Computed values

r2SCAN meta-GGA gives Na2GeN2 (space group I4/mmm) (+1.5% biaxial strain in the (100) plane) (remark: without LO-TO splitting) a highest Γ-point phonon frequency of 963 1/cm.
PET-OMat-S (machine-learned potential) predicts that nickel ditelluride (NiTe<sub>2</sub>) (space group Pnnm) (remark: without LO-TO splitting) has a highest Γ-point phonon frequency of 192 1/cm.
PET-OMat-S (machine-learned potential) predicts that HfMn3CuZn (space group R3m) (remark: without LO-TO splitting) has a highest Γ-point phonon frequency of 342 1/cm.
DFT-LDA predicts that GaInAs2 (space group R-3m) (remark: without LO-TO splitting) has a highest Γ-point phonon frequency of 151 1/cm.
HSE06 hybrid DFT gives lutetium platinum phosphide (LuPtP) (space group P-6m2) (in the YPtP lattice) (remark: without LO-TO splitting) a highest Γ-point phonon frequency of 322 1/cm.
PET-OMAD-S+D3(BJ) (machine-learned potential) gives AsPO<sub>2</sub>F<sub>6</sub> (space group P-1) (pressurized to 8 GPa) (remark: without LO-TO splitting) a highest Γ-point phonon frequency of 1180 1/cm.
HSE06 hybrid DFT gives K<sub>2</sub>CdSiSe<sub>4</sub> (space group I-42m) (in the K<sub>2</sub>CdSiTe<sub>4</sub> lattice) (remark: without LO-TO splitting) a highest Γ-point phonon frequency of 402 1/cm.
MACE-MPA-0 (machine-learned potential) gives the Ba-Li-Sn compound BaLiSn (space group P6<sub>3</sub>/mmc) (remark: without LO-TO splitting) a highest Γ-point phonon frequency of 257 1/cm.
PET-OMat-S+D3(BJ) (machine-learned potential) gives Pb<sub>3</sub>Hg<sub>3</sub>SeTe<sub>5</sub> (space group Pmm2) (remark: without LO-TO splitting) a highest Γ-point phonon frequency of 138 1/cm.
PET-MAD-S 1.6 (machine-learned potential) predicts that cesium barium thallium iodide (CsBa<sub>2</sub>TlI<sub>6</sub>) (space group R3) (remark: without LO-TO splitting) has a highest Γ-point phonon frequency of 104 1/cm.
DFT (PBEsol) gives magnesium zinc oxide (MgZn<sub>5</sub>O<sub>6</sub>) (space group P-3m1) (remark: without LO-TO splitting) a highest Γ-point phonon frequency of 592 1/cm.
DFT (PBEsol) gives the Zr-Nb-W compound ZrNb<sub>2</sub>W<sub>3</sub> (space group P4/mmm) (in the MoNb<sub>2</sub>W<sub>3</sub> lattice) (remark: without LO-TO splitting) a highest Γ-point phonon frequency of 263 1/cm.
DFT (PBEsol) gives AlB2-type ScZn<sub>2</sub> (remark: without LO-TO splitting) a highest Γ-point phonon frequency of 226 1/cm.
DFT (PBEsol) gives VPd2Pt (space group P4/mmm) (remark: without LO-TO splitting) a highest Γ-point phonon frequency of 222 1/cm.
rev-vdW-DF2 gives AlSiTe (space group R-3m) (remark: without LO-TO splitting) a highest Γ-point phonon frequency of 472 1/cm.
DFT (PBEsol) predicts that MgPt2Al (space group P4/mmm) (remark: without LO-TO splitting) has a highest Γ-point phonon frequency of 343 1/cm.
BEEF-vdW predicts that LaScCu2 (space group P4/mmm) (remark: without LO-TO splitting) has a highest Γ-point phonon frequency of 189 1/cm.
r2SCAN meta-GGA predicts that Pt2Cu3 (space group R-3m) (+2.4% biaxial strain in the (0001) plane) (remark: without LO-TO splitting) has a highest Γ-point phonon frequency of 250 1/cm.
r2SCAN meta-GGA predicts that chromium sulfide (Cr<sub>5</sub>S<sub>4</sub>) (space group I4/m) (in the V<sub>5</sub>S<sub>4</sub> lattice) (remark: doubtful; without LO-TO splitting) has a highest Γ-point phonon frequency of 362 1/cm.
r2SCAN+D3(BJ) predicts that epsilon-indium monoselenide (pressurized to 6 GPa) (remark: without LO-TO splitting) has a highest Γ-point phonon frequency of 254 1/cm. In the lab, InSe (P-6m2) at ambient pressure shows a highest zone-centre phonon of 226 cm⁻¹ (Raman scattering).
DFT (PBEsol) predicts that YIrPO (space group P4/nmm) (remark: without LO-TO splitting) has a highest Γ-point phonon frequency of 502 1/cm.
r2SCAN+D3(BJ) gives Zr<sub>3</sub>SSe<sub>5</sub> (space group P3m1) ((0001) in-plane biaxial strain of +1%) (remark: without LO-TO splitting) a highest Γ-point phonon frequency of 308 1/cm.
PET-OMat-S (machine-learned potential) gives cobalt aluminum germanide (Co<sub>2</sub>AlGe<sub>2</sub>) (space group P-3m1) (remark: without LO-TO splitting) a highest Γ-point phonon frequency of 342 1/cm.
r2SCAN meta-GGA predicts that Ga<sub>4</sub>As<sub>3</sub>Bi (space group P-43m) (remark: without LO-TO splitting) has a highest Γ-point phonon frequency of 245 1/cm.
HISS gives AgTeF<sub>6</sub> (space group Fm-3m) ((111) in-plane biaxial strain of +1.6%) (remark: without LO-TO splitting) a highest Γ-point phonon frequency of 531 1/cm.
r2SCAN meta-GGA gives cadmium lanthanum vanadium oxide (CdLa<sub>2</sub>VO<sub>6</sub>) (space group R-3) (in the MgLa<sub>2</sub>VO<sub>6</sub> lattice) (remark: without LO-TO splitting) a highest Γ-point phonon frequency of 805 1/cm.
optPBE-vdW predicts that HgPbSe (space group P3m1) (remark: doubtful: it relaxed to a cell whose proportions differ from the given one's by over 8%; without LO-TO splitting) has a highest Γ-point phonon frequency of 134 1/cm.
DFT-LDA predicts that tin zirconium selenide (Sn<sub>2</sub>ZrSe<sub>6</sub>) (space group R-3) (remark: without LO-TO splitting) has a highest Γ-point phonon frequency of 242 1/cm.
PET-OMat-S (machine-learned potential) gives the Rh-Pd-Zn-Ga compound RhPdZnGa (space group P4mm) (remark: without LO-TO splitting) a highest Γ-point phonon frequency of 209 1/cm.
DFT (PBEsol) predicts that the K-Sr-Ca compound KSr<sub>2</sub>Ca<sub>3</sub> (space group P4/mmm) (remark: without LO-TO splitting) has a highest Γ-point phonon frequency of 136 1/cm.
PBE0 predicts that magnesium cadmium mercury selenide (MgCdHg<sub>2</sub>Se<sub>4</sub>) (space group I-42m) (under uniaxial strain of -1.6% in the [100] direction) (remark: without LO-TO splitting) has a highest Γ-point phonon frequency of 273 1/cm.
DFT (PBEsol) gives Ir<sub>4</sub>Bi<sub>4</sub>Se<sub>3</sub>S (space group R3) (remark: without LO-TO splitting) a highest Γ-point phonon frequency of 301 1/cm.